Computed values

We ran PET-OMat-S (machine-learned potential) on GST-124 (I-4m2) and found that its volume is 32 Å³/atom. When Ag₂NiSn (F-43m) is calculated with DFT (PBEsol), the density is 10.12 g/cm³, the mean distance to the nearest neighbour is 2.757 Å, the lattice constant a is 6.367 Å and the mean distance from the Ag site to its 8 nearest neighbours is 2.757 Å. When SiC (R3m) is measured, the volume is 10.34 Å³/atom (27-layer polytype, diffraction). We ran DFT (PBEsol) on 27R-carborundum and found that its volume is 10 Å³/atom. We ran DFT (LDA) on InAg₃ (Fm-3m) (on the lattice of InSn3) (remark: doubtful) and found that its mean Fermi velocity is 9.964 10⁵ m/s. We ran EAM (force field) on TiCoAl₂ (P3m1) (remark: doubtful: it relaxed to a cell whose proportions differ from the given one's by over 8%) and found that its elastic constant C44 is 24.82 GPa, its Poisson's ratio (Hill average) is 0.333, its longitudinal speed of sound in a polycrystal is 5.593 km/s, its transverse speed of sound in a polycrystal is 2.801 km/s and its elastic Debye temperature is 374.3 K. Measurements on K (Im-3m) find a bulk modulus of 3.3 GPa (bcc). When bcc potassium metal is calculated with DFT (LDA), the bulk modulus is 4 GPa. We ran optB88-vdW on Ta₂Nb₂CN₃ (P3m1) (remark: doubtful: it includes the strain energy of another functional's geometry) and found that its energy of formation is -1.1 eV/atom. In the lab, PbTiO3 (P4mm) shows a volume of 12.63 Å³/atom (diffraction). When cubic lead titanium oxide is calculated with DFT (PBE), the volume is 12 Å³/atom.